* strontium peroxide (SrO2) in I4/mmm, no. 139: optB88-vdW V/N 14.1 Å3/atom [measured: volume = 13.76 Å³/atom (diffraction)]
* BiTeCl in P63mc: SCAN formation energy from the elements -0.59 eV/atom [measured: formation enthalpy = -0.571 eV per atom (give or take 0.023, at 298 K, from vapour pressures)]
* Pb2NbO2(SeO3)2Cl in P2_1, no. 4: PBE0 unit-cell edge length a 8.856 Å, unit cell dimension b 5.444 Å, unit cell dimension c 10.862 Å, unit-cell angle β 112.97 °
* cubic Laves phase ZrCo2: MACE-MPA-0 (a learned potential that was trained on PBE), at its own relaxed structure and not DFT's V/N 13.9 Å3/atom [measured: volume = 13.89 Å³/atom (diffraction)]
* half-Heusler HfCoSb: revPBE B_0 134 GPa
* Ni in Fm-3m: DFT (PBE) V/N 10.9 Å3/atom [measured: volume = 10.94 Å³/atom (293 K, diffraction)]
* BiSbTeSe2 in R3m, no. 160: DFT (PBEsol) low-frequency dielectric constant 79.4 [measured: BiSbTeSe2 (alloy, R-3m): static permittivity = 200 (in the basal plane, Drude-Lorentz fit of far-infrared reflectivity)]
* indium(I) bromide (InBr) in Cmcm, no. 63: DFT (LDA) optical permittivity ε_opt 9.94 [measured: electronic permittivity = 6.5]
* trigonal magnesium antimonide: AM05 V/N 25.8 Å3/atom [measured: volume = 26.18 Å³/atom (diffraction)]
* Na2In2SiS6 in Cc, on the r2SCAN structure: PBE0 calculated direct band gap 4.16 eV [measured: band gap = 3.27 eV (monoclinic)]
* orthorhombic germanium selenide: revPBE (remark: it relaxed far from the starting structure) V/N 38.4 Å3/atom [measured: volume = 22.91 Å³/atom (diffraction)]
* chalcopyrite zinc silicon phosphide: r2SCAN0 low-frequency dielectric constant 10.1 [measured: static permittivity = 11.52 (average over crystal directions)]
* BaSm2ZnO5 in Pnma: PBE+D3 low-frequency dielectric constant 24.1 [measured: static permittivity = 19.5 (ceramic, at microwave frequency)]
* ZnAs2 in P21/c: DFT (LDA) calculated E_gap 0.21 eV [measured: band gap = 0.92 eV]
* AlB2-type TaB2 in P6/mmm: vdW-DF-cx V/N 9.1 Å3/atom [measured: volume = 8.98 Å³/atom (diffraction)]
* spinel ZnSc2S4: r2SCAN0 calculated direct band gap 2.52 eV [measured: band gap = 2.1 eV (powder, 300 K, optical)]
* C15 ZrMo2 in Fd-3m, no. 227: BEEF-vdW unit-cell edge length a 7.620 Å [measured: a = 7.591 Å (Laves)]
* Ba3Tb2P4S16 in Pbcn, no. 60: HSEsol formation energy from the elements -1.36 eV/atom
* cesium indium telluride CsInTe2 in C2/c, no. 15: SCAN formation energy from the elements -0.87 eV/atom
* Bi7O5F11 in C2, no. 5: BEEF-vdW (remark: it relaxed far from the starting structure) V/N 16.0 Å3/atom [measured: volume = 14.85 Å³/atom (293 K, diffraction)]
* fergusonite lanthanum niobate in C2/c, no. 15: DFT (LDA) formation energy from the elements -3.47 eV/atom
* inverse spinel magnesium ferrite in Imma, no. 74: PBE0 isotropic shear modulus 86.3 GPa, isotropic Young's modulus 224 GPa, isotropic Poisson ratio ν 0.300 [measured: MgFe2O4 (alloy, Fd-3m): shear modulus = 80.1 GPa (ultrasonics at 300 MPa)]
* cerium cobalt boride CeCo3B2 in P6/mmm, no. 191: AM05 spin magnetic moment of Ce 0.00 μ_B, spin magnetic moment of Co 0.00 μ_B
* body-centered cubic silver phosphate: BLYP V/N 14.9 Å3/atom [measured: volume = 13.68 Å³/atom (diffraction)]